Computed values

In4Ta4O3(CN2)F16 (P4mm), no spin by HSE06 → calculated direct band gap 4.13 eV, volumetric mass density 4.11 g/cm3
SnSe (Pbca) by HSE06 → calculated direct band gap 1.55 eV, calculated band gap in the presence of spin-orbit coupling 1.41 eV [measured: SnSe (Pnma): band gap 0.9 eV (indirect); SnSe (orthorhombic (GeS-type, Pnma)): smallest direct gap 1.07 eV (single crystal, 20 K, photoreflectance)]